{"formula": "Ca4Mg", "sg": "P-421c", "case": "(110) surface, 19.9 Å film", "xc": "PET-OMat-S (machine-learned potential)", "γ_surf [J/m^2]": 0.39}
{"formula": "Y6SiAs2Se3", "sg": "C2/m", "case": "neutral Se-on-As antisite, 36-atom cell", "xc": "HSE06 hybrid DFT", "mean density of states in a window of roughly ±0.4 eV centred on E_F [states/eV per atom]": 0.260}
{"formula": "MgY2Au", "sg": "P4/mmm, No. 123", "xc": "DFT (PBEsol)", "remark": "without LO-TO splitting", "highest-frequency Γ mode without LO–TO splitting [cm^-1]": 228}
{"formula": "Bi2Sb3GaTe9", "sg": "Cm, No. 8", "xc": "r2SCAN+D3(BJ)", "cell volume per atom [Å3/atom]": 32.8}
{"formula": "lanthanum scandate (LaScO3)", "sg": "P-6m2, No. 187", "case": "(11-20) slab, 14.8 Å thick", "xc": "HSE06 hybrid DFT", "electron affinity [eV]": 3.80}
{"formula": "Hg2ZnTe3", "sg": "I-4m2, No. 119", "xc": "DFT (PBEsol)", "cell volume per atom [Å3/atom]": 32.2}
{"formula": "ordered CdS0.2Se0.6Te0.2", "sg": "R3m, No. 160", "case": "(11-20) slab, 8.6 Å thick", "xc": "DFT (PBEsol)", "ionization potential (IP) [eV]": 5.62}
{"formula": "InSn2", "case": "(001) film, about 7 Å thick, with Sb for the outermost Sn", "xc": "r2SCAN meta-GGA", "remark": "doubtful", "mean density of states in a window of roughly ±0.2 eV centred on E_F [states/eV per atom]": 0.698}
{"formula": "Sr4SbTe3", "sg": "Pm-3m, No. 221", "case": "Bi_{Sb}, 1 of 4 replaced", "xc": "r2SCAN+rVV10", "mean density of states in a window of roughly ±0.4 eV centred on E_F [states/eV per atom]": 0.512}
{"formula": "zinc diarsenide (ZnAs2)", "sg": "P43212, No. 96", "case": "(100) slab, 8.0 Å thick", "xc": "r2SCAN meta-GGA", "electron affinity [eV]": 4.36}
{"formula": "CaCu9Cd2", "case": "film, in (100) orientation,, approximately 8 Å thick, with Zn on the outermost Cd sites", "xc": "DFT (PBEsol)", "vacuum work function [eV]": 4.55}
{"formula": "Sr2SnO4", "sg": "Cmce", "case": "Cd substituting for Sr, 1 in 8", "experiment": "undoped Sr2SnO4 (Cmce): optical gap = 4.6 eV (roughly, at an unstated temperature, by optical absorption)", "xc": "HSE06 hybrid DFT", "calculated widest DOS gap near the Fermi level E_F [eV]": 4.028, "calculated energy separation between the highest filled and lowest empty states [eV]": 4.028}
{"formula": "TiMnGaC", "sg": "P63mc, No. 186", "case": "neutral Ga_{i}, calculated in a cell of 32 atoms", "xc": "DFT (PBEsol)", "remark": "doubtful: the result may have an error that comes from the set-up or the analysis", "maximum displacement of a host atom from its unrelaxed position [Å]": 1.637}
{"formula": "LaYMg5Cd", "sg": "P4/mmm", "xc": "DFT (PBEsol)", "bulk modulus B [GPa]": 43}
{"formula": "ordered Ga2Si0.75Ge0.25O", "sg": "C2, No. 5", "xc": "DFT (PBEsol)", "cell volume per atom [Å3/atom]": 16.6}
{"formula": "Mg5Y", "sg": "P4/mmm, No. 123", "case": "(101) slab, 13.3 Å thick", "xc": "r2SCAN meta-GGA", "mean nearest-neighbour distance [Å]": 3.110, "film thickness (nucleus to nucleus) [Å]": 12.13, "shortest nearest-neighbor distance [Å]": 3.008}